AM05 gives the Cl_N defect (site 2 of 4) in W6MoN7 (P-6m2, #187) (4.76% Cl substitution) a density of states within about 0.4 eV of the Fermi level of 0.502 states/eV per atom. PBE0 predicts that the (110) facet of Pb3SnSeTe3 (P4/mmm, #123) (thickness t = 16.1 Å) has an ionization energy of 4.7 eV. PBEsol predicts that the (100) facet of MoGeSi (Pnma, #62) (thickness t = 12.4 Å) has a surface energy of 2.3 J/m2. PBE+D3(BJ) gives a nanosheet of HfZr3Se8 (P-3m1, #164) (3L) a cleavage energy of 0.5 J/m2. LDA predicts that VSnS4 (P2/m) has a density of states within about 0.2 eV of the Fermi level of 0.472 states/eV per atom, a spin polarisation near the Fermi level of 39.26 % and a largest spin moment on one atom of 0.626 μB. r²SCAN predicts that a nanosheet of TiMoTe4 (C2/m, #12) (layer number N = 1) has a work function of 5.2 eV. PBE+D3(BJ) predicts that Hf3ZrS4Se4 (P3m1, #156) has a volume of 23 Å³/atom. rVV10 gives a nanosheet of SnGeF4 (P21, #4) (layer number N = 1) a calculated band gap of 3.9 eV. r²SCAN gives the Zn_Mn defect in MnS (I-4m2, #119) (1 in every 16 substituted) a net spin moment of the cell of 5 μB and a largest spin moment on one atom of 4.137 μB. PBEsol gives the (11-20) facet of CuInSe2 (R3m, #160) (thickness t = 8.2 Å) an ionization energy of 4.9 eV. Measurements on CuInSe2 (I-42d) find an ionisation energy of 5.65 eV (single crystal, (011) face, photoelectron spectroscopy). r²SCAN predicts that HfRe2 (P63/mmc, #194) has a density of states within about 0.4 eV of the Fermi level of 0.776 states/eV per atom. PBE predicts that the (100) facet of PtPdSi2 (Pmn21, #31) (thickness t = 3.5 Å) has a density of states within about 0.2 eV of the Fermi level of 0.635 states/eV per atom. PBEsol predicts that the (100) facet of CaC2-type YC2 (thickness t = 9.1 Å) has a surface energy of 1.4 J/m2. LDA predicts that FeB-type TiSi (Pnma, #62) has a volume of 14 Å³/atom. GFN1-xTB (tight binding) gives Ge3C (P-4m2, #115) a volume of 18 Å³/atom. PBE predicts that a (110) film of NiFe (about 9 Å thick ({100} on the underlying cubic axes), with Ru for the outermost Fe) (remark: doubtful) has a density of states within about 0.2 eV of the Fermi level of 1.201 states/eV per atom.